Simulation summary

CaCu2Si2 (calcium copper silicide) (I4/mmm) by PBE+SOC => average DOS within approximately ±0.2 eV of the Fermi level 0.305 states/eV per atom
zincblende HgTe by GGA-PBE => cell volume per atom 37 A^3/atom; vs experiment: volume = 34.01 Å³/atom (diffraction)
Mo2Se3Te (Imm2), -3% biaxial strain in the (010) plane by r2SCAN+D3(BJ) => a 3.259 Å, b-axis lattice constant 27.12 Å, c-axis length 5.636 Å, ρ_calc 7.419 g/cc, average nearest-neighbor distance ⟨d_NN⟩ 2.541 Å, shortest Se–X distance (X in the first shell) 2.506 Å
YAlO3 (yttrium aluminum oxide) (Imma) by GGA-PBEsol => min. optical phonon freq. at Γ (imag. as negative) 118.5 cm^-1
B5AlN5P (P3m1) by r²SCAN => calculated energy band gap 0.0 eV
CdCu3SnSiO8 (R3m), (0001) in-plane biaxial strain of -2% by PET-OMat-S (machine-learned potential) => cell volume per atom 11 A^3/atom
TiHfGe2 (titanium hafnium germanide) (P-6m2) by GGA-PBE => cell volume per atom 18 A^3/atom
AuIn intermetallic (P4/mmm), +2% [001] uniaxial strain by GGA-PBE => cell volume per atom 21 A^3/atom
wurtzite BP (P63mc), +2% biaxial strain in the (0001) plane by GFN1-xTB (tight binding) => calculated energy band gap 2.6 eV; vs experiment: unstrained BP (F-43m): band gap = 2.0 eV (300 K)
Ta2WRu (P4/mmm), -3% uniaxial strain along [110] by GGA-PBEsol => calculated energy band gap 0.0 eV
PtRu3SiGe3 (Pm) by GGA-PBEsol (remark: doubtful: it includes the strain energy of another functional's geometry) => formation energy from the elements -0.4 eV/atom
Na2TaNbO6 (sodium tantalum niobium oxide) (R3), (0001) in-plane biaxial strain of +2% by GGA-PBEsol => calculated direct band gap 2.462 eV
Zn6SeS2Te3 (P31m), (0001) plane strained biaxially by +1.6%, remaining dimensions unchanged by Stillinger-Weber (force field) (remark: without LO-TO splitting) => highest-frequency Γ mode without LO–TO splitting 397 cm^-1
SrInAs (strontium indium arsenide) (P3m1) by SevenNet-0+D3(BJ) (machine-learned potential) => cell volume per atom 29 A^3/atom
Ca2SiCO6 (R32), (0001) in-plane biaxial strain of +2.4% by GGA-PBE => cell volume per atom 14 A^3/atom
MoTe2 (P21/m), +1.5% biaxial strain in the (001) plane by PBE+D3(BJ) => a 6.432 Å, b-axis lattice constant 3.521 Å, c-axis length 13.08 Å, ρ_calc 7.895 g/cc, average nearest-neighbor distance ⟨d_NN⟩ 2.732 Å, shortest Mo–X distance (X in the first shell) 2.699 Å; vs experiment: MoTe2 (1T' monoclinic, P21/m): a = 6.32, b = 3.469, c = 13.86 Å (single crystal, 300 K, single-crystal X-ray diffraction, on the paper's own axes); unstrained MoTe2 (β, monoclinic, P21/m): density = 7.67 g/cm³
α-quartz SiO2 (P3221) by MACE-MPA-0 (machine-learned potential) => ΔE relative to Ima2 2.88 meV per atom
Ga2LuAlO6 (gallium lutetium aluminum oxide) (R3) by r²SCAN (remark: doubtful: it includes the strain energy of another functional's geometry) => formation energy from the elements -2.7 eV/atom
CdZn2O3 (cadmium zinc oxide) (Cmc2_1), (001) in-plane biaxial strain of -2% by GGA-PBE => cell volume per atom 14 A^3/atom
Hf3NbFe8 intermetallic (P3m1), -1.6% [0001] uniaxial strain by LAK => average DOS within approximately ±0.4 eV of the Fermi level 0.523 states/eV per atom, DOS spin polarization near E_F 16.86 %, largest single-site spin moment (m_max) 2.589 Bohr magnetons
rocksalt HfN by r²SCAN (remark: without LO-TO splitting) => highest-frequency Γ mode without LO–TO splitting 501 cm^-1
TiGe3O8 (Immm) by LDA (remark: doubtful) => CBM effective mass 1.07 mₑ
alpha-CsPbI3 (Pm-3m) by PBEsol0 => calculated energy band gap 2.5 eV
GeSe, sheet, on the lattice of GeS by HSEsol => electron affinity (EA) 3.4 eV